La3NbO7 [C2221, no. 20]; revPBE0; calculated widest gap near the Fermi level: 5.273 eV; calculated gap between filled and empty levels: 5.273 eV [measured: La3NbO7 (phase not stated): band gap 3.9 eV (powder)]
In2SnMoO8 [Cmmm, no. 65], neutral Sn antisite on the In site, 24-atom cell; DFT-LDA; calculated widest gap near the Fermi level: 0.898 eV; calculated gap between filled and empty levels: 0.000 eV
In4Se3S [R3m, no. 160], Pb on the In site (site 1 of 4), 1 in 16; HSE06+D3(BJ); calculated widest gap near the Fermi level: 0.355 eV; calculated gap between filled and empty levels: 0.000 eV
KN2O2SF5 [P21/m, no. 11]; GW (G0W0 from HSE06); calculated widest gap near the Fermi level: 8.175 eV; calculated gap between filled and empty levels: 8.175 eV
GeSi7 [P1, no. 1], Al on the Si site (site 6 of 14), 1 in 28; GGA-PBEsol; calculated widest gap near the Fermi level: 0.323 eV; calculated gap between filled and empty levels: 0.000 eV
CdInPS [R3m, no. 160]; HSE; calculated widest gap near the Fermi level: 1.555 eV; calculated gap between filled and empty levels: 1.555 eV
wurtzite GaN [P63mc], Re substituting for Ga, 1 in 18; HSE; calculated widest gap near the Fermi level: 2.462 eV; calculated gap between filled and empty levels: 0.574 eV [measured: undoped GaN (P63mc): band gap 3.34 eV]
Mg2Cd4S3Se3 [P3m1]; B1WC; calculated widest gap near the Fermi level: 2.004 eV; calculated gap between filled and empty levels: 2.004 eV
RbInP [C2/m, no. 12], neutral P monovacancy, 36-atom cell; HSE; calculated widest gap near the Fermi level: 0.615 eV; calculated gap between filled and empty levels: 0.000 eV
YAgZrS4 [Imma], Bi substituting for S (next to 1 Ag, 2 Y and 1 Zr), 1 in 16; HSE; calculated widest gap near the Fermi level: 0.468 eV; calculated gap between filled and empty levels: 0.000 eV
YInO3 (yttrium indium oxide) [P63cm, no. 185], Si on the In site, 1 in 6; HSE (remark: doubtful: the cell isn't fully relaxed); calculated widest gap near the Fermi level: 3.417 eV; calculated gap between filled and empty levels: 0.000 eV [measured: undoped YInO3 (P63cm): band gap 3.8 eV (powder, diffuse reflectance edge)]
NaLiBa2H6 [P4/mmm, no. 123]; DD-RSH-CAM; calculated widest gap near the Fermi level: 3.868 eV; calculated gap between filled and empty levels: 3.868 eV
BaScCuSe3 [Cmcm, no. 63], As on the Se site (6-fold site), 1 in 18; HSE; calculated widest gap near the Fermi level: 1.289 eV; calculated gap between filled and empty levels: 0.000 eV
ScAlTiO5 [Cmc21], S substituting for O (site 4 of 5), 1 in 30; vdW-DF2; calculated widest gap near the Fermi level: 2.467 eV; calculated gap between filled and empty levels: 2.467 eV
15R-zinc sulfide, C on the S site (site 4 of 5), 5% C; GGA-PBEsol; calculated widest gap near the Fermi level: 1.910 eV; calculated gap between filled and empty levels: 0.000 eV [measured: undoped ZnS (phase not stated): band gap 3.6 eV (bulk)]
In7Te10 [R32, no. 155]; evGW@r2SCAN; calculated widest gap near the Fermi level: 2.171 eV; calculated gap between filled and empty levels: 2.171 eV
PbBiO2F [P21/m], neutral O vacancy (next to 3 Bi and 1 Pb), 30-atom cell; M05-2X; calculated widest gap near the Fermi level: 3.653 eV; calculated gap between filled and empty levels: 3.653 eV
Be2SnSiP4 [I-4, no. 82], Ga on the Si site, 1 in 5; r2SCAN+rVV10; calculated widest gap near the Fermi level: 1.169 eV; calculated gap between filled and empty levels: 0.000 eV
ZnIn2VO6 [P1]; r²SCAN (remark: doubtful); calculated widest gap near the Fermi level: 1.282 eV
Cs2BiCl5 [I4mm]; DD-r2SCANH; calculated widest gap near the Fermi level: 6.038 eV; calculated gap between filled and empty levels: 6.038 eV
3R-ScCuO2, Al on the Cu site, 1 in 7; DD-r2SCANH; calculated widest gap near the Fermi level: 2.093 eV; calculated gap between filled and empty levels: 2.093 eV [measured: undoped ScCuO2 (3-layer polytype, R-3m): optical gap 3.88 eV (powder, UV-vis absorption spectra)]
Cu3V2O8 [P21/c], Se substituting for O (site 2 of 4), 1 in 16; B3PW91 (remark: not the ground state; doubtful); calculated widest gap near the Fermi level: 1.986 eV [measured: undoped Cu3V2O8 (phase not stated): band gap 2.28 eV (hydrothermal sample, PVP-assisted)]
Sr3Sn2O7 [Cmcm]; MS0; calculated widest gap near the Fermi level: 3.048 eV; calculated gap between filled and empty levels: 3.048 eV
Ga3Al2BAs6 [P3m1, no. 156]; rSCAN; calculated widest gap near the Fermi level: 0.301 eV; calculated gap between filled and empty levels: 0.301 eV